Simulation summary

We ran GGA-PBEsol on defect chalcopyrite ZnGa2S4 (ε_[100] = -0.5%, uniaxial) and found that its mean atomic volume is 20.3 Å³ per atom. Experiment gives InTe (I4/mcm) a band gap of 0.22 eV (polycrystal, optical absorption). When InTe in R3m is calculated with HSE06@PBE, the calculated direct gap E_g,dir is 0.719 eV. When Pb2TiSnO6 in Pmm2 ((001)-plane biaxial strain: -0.75%) is calculated with SevenNet-l3i5 (machine-learned potential), the strain energy per atom is 0.600 meV per atom and the ⟨σ_∥⟩ (tension positive) is -0.678 GPa. When hexagonal-diamond Ge in P6_3/mmc is calculated with r²SCAN (remark: doubtful: so small a gap may close between the k-points), the calculated energy gap is 0.06 eV. We ran rVV10 on SnGeS2 in Pmn21 and found that its directionally averaged hole effective mass (harmonic mean) is 0.367 m₀, its Voigt–Reuss–Hill shear modulus is 18.42 GPa, its Hill-averaged Young's modulus is 46.16 GPa and its ν_VRH is 0.253. We ran WC on an atomically thin sheet of MoReS4 (uniaxial ΔL/L_0 = +1% along the in-plane direction orthogonal to a shortest lattice vector) and found that its average DOS within approximately ±0.2 eV of the Fermi level is 0.554 states/eV per atom. When Cs2SnGeI6 in P4/m is calculated with PBE+D3(BJ) (remark: doubtful: the gap is so narrow that the bands may be inverted), the electron effective mass m* is 0.07 m₀. We ran GW (G0W0@PBEsol) on Sc2GaN3 in I4/mmm and found that its calculated energy gap is 1.48 eV.